Calculated properties

When TiSSe (P3m1, trigonal) is calculated with PBE+D3(BJ), the volume is 19.3 Å³ per atom. When NiRuHf₂ (Immm, orthorhombic) is calculated with PET-OMat-S (machine-learned potential), the volume is 16.6 Å³ per atom. When wurtzite CuI is calculated with PBEsol+U, the volume is 26.5 Å³ per atom. Experiment gives CuI (P63mc) a volume of 28.51 Å³/atom (diffraction). When Ag3ClBr2 (P-6m2) is calculated with GGA-PBEsol, the volume is 22.3 Å³ per atom. When delta-MoN (P63mc) (-3% biaxial strain in the (0001) plane) is calculated with GGA-PBEsol, the volume is 9.4 Å³ per atom. Measurements on unstrained MoN (P63mc) find a volume of 10.01 Å³/atom (diffraction). We ran GGA-PBEsol on cubic PbCsBr₃ (-1.6% uniaxial strain along [111]) and found that its volume is 42.0 Å³ per atom. In the lab, unstrained PbCsBr3 (Pm-3m) shows a volume of 40.45 Å³/atom (diffraction). When NbP (P6̄m2, hexagonal) is calculated with r²SCAN, the volume is 16.0 Å³ per atom. We ran DFT-LDA on ZnGeN₂ (P3m1, trigonal) and found that its volume is 11.2 Å³ per atom. Experimentally, ZnGeN2 (Pna21) has a volume of 11.40 Å³/atom (diffraction). We ran GGA-PBEsol on Y₂CdS₄ thiospinel and found that its volume is 24.7 Å³ per atom. When IrCo₅MoW (Amm2, orthorhombic) is calculated with r²SCAN, the volume is 12.1 Å³ per atom. We ran GGA-PBEsol on cubic AlLaO₃ (Pm3̄m, cubic) and found that its volume is 10.8 Å³ per atom. Experiment gives AlLaO3 (Pm-3m) a volume of 11.08 Å³/atom (diffraction). We ran rev-vdW-DF2 on SnGeBi₂Te₅ (R3m, rhombohedral) (+1.2% biaxial strain in the (0001) plane) and found that its volume is 33.5 Å³ per atom.